## monoclinic TiGeSiO6 in P2, -3.6% uniaxial strain along [001], other dimensions held
PBE0 results
calculated E_gap: 6.94 eV

## orthorhombic SrHfO3 in Imma, +3% biaxial strain in the (001) plane
HSE06@PBE results
calculated E_gap: 5.59 eV
lab value: unstrained SrHfO3 (cubic perovskite, Pm-3m): band gap = 6.1 eV

## niccolite (NiAs), at 2.5 GPa
revPBE results
calculated E_gap: 0.00 eV
lab value: NiAs (niccolite, P63/mmc) at ambient pressure: band gap = 0 eV (metallic, no gap)

## trigonal PdInSn2 in P-3m1, +2.4% biaxial strain in the (10-10) plane, other dimensions held
PBEsol results
calculated E_gap: 0.00 eV

## Co6PtNi in P4/mmm
PBE+rVV10L results
calculated E_gap: 0.00 eV

## rutile GeO2, +1.2% biaxial strain in the (001) plane
HSE06@PBE results
calculated E_gap: 3.30 eV
lab value: unstrained GeO2 (rutile, P42/mnm): band gap = 4.6 eV (single crystal, spectroscopic ellipsometry)

## monoclinic WMoP3As in Cm
PBEsol results
calculated E_gap: 0.00 eV

## rock-salt PbTe in Fm-3m
GW (G0W0 from PBEsol) results
calculated E_gap: 0.97 eV
lab value: band gap = 0.3 eV (approximate)

## trigonal Nb3VC2 in P3m1, +1.5% shear strain between [1-100] and [11-20]
HSE06 results
calculated E_gap: 0.00 eV

## Cu2ScGaO4 in P-3m1
PBE results
calculated E_gap: 0.87 eV

## cubic LaAlO3 in Pm-3m, -1.5% biaxial strain in the (001) plane
r2SCAN+D4 results
calculated E_gap: 3.72 eV
lab value: unstrained LaAlO3 (R-3c): band gap = 5.6 eV (single crystal, optical measurement)

## orthorhombic InAlPAs in Pmm2
GW (G0W0 from PBEsol) results
calculated E_gap: 1.67 eV

## monoclinic TiMoTe4 in C2/m, +1% uniaxial strain along [010]
LDA results
calculated E_gap: 0.00 eV

## cubic ordered Mg0.75Zn0.25Se in P-43m, on the lattice of ZnCd3Se4
HSE06+D3(BJ) results
calculated E_gap: 2.79 eV

## orthorhombic Cd2MgZnSe4 in P222_1
PBE0@PBE results
calculated E_gap: 2.86 eV

## orthorhombic CoAgGaSb in Pmn2_1
r2SCAN+rVV10 results
calculated E_gap: 0.00 eV